First-principles data

* Ti₄FeNi [P4/mmm]: PBEsol (remark: without LO-TO splitting) top zone-centre optical mode 337 cm^-1
* V₂Ru [P3̄m1]: r²SCAN+rVV10 average volume per atom 13.1 Å3/atom
* CuSnBi [F4̄3m], 3 GPa: HISS average volume per atom 23.3 Å3/atom
* MgAl₂S₄ [P4̄2m]: PBEsol average volume per atom 21.5 Å3/atom; vs measured: MgAl2S4 (Pnma): volume 19.10 Å³/atom (diffraction)
* Ag₈CuNi [Cmmm], under biaxial strain of +1.5% in the (001) plane: EAM (force field) average volume per atom 16.3 Å3/atom
* Nb2CN [Cmc21]: HSE06 calculated energy band gap 0.00 eV
* SiSSe [C2/m], 2 GPa: r²SCAN+D3(BJ) lowest ω_opt(Γ) (< 0 if imaginary) 83.79 cm^-1
* Ba₂CuAgCd₂S₅ [Cm], under biaxial strain of +2.25% in the (001) plane: HSE06 average volume per atom 24.6 Å3/atom
* ZnGa4P4S [R3m], +0.5% biaxial strain in the (11-20) plane: HSE12 calculated energy band gap 2.49 eV
* ordered Al₁.₅In₀.₅S₃ [Cm]: r2SCAN heat of formation -1.12 eV/atom
* ordered HfSn₀.₅Ge₀.₅O₄ [I4̄m2]: r²SCAN+D3(BJ)-ATM heat of formation -2.70 eV/atom
* ordered Cd₀.₂Zn₀.₈Se₀.₈Te₀.₂ [Imm2], 0.5 GPa: HSE06 lowest ω_opt(Γ) (< 0 if imaginary) 37.50 cm^-1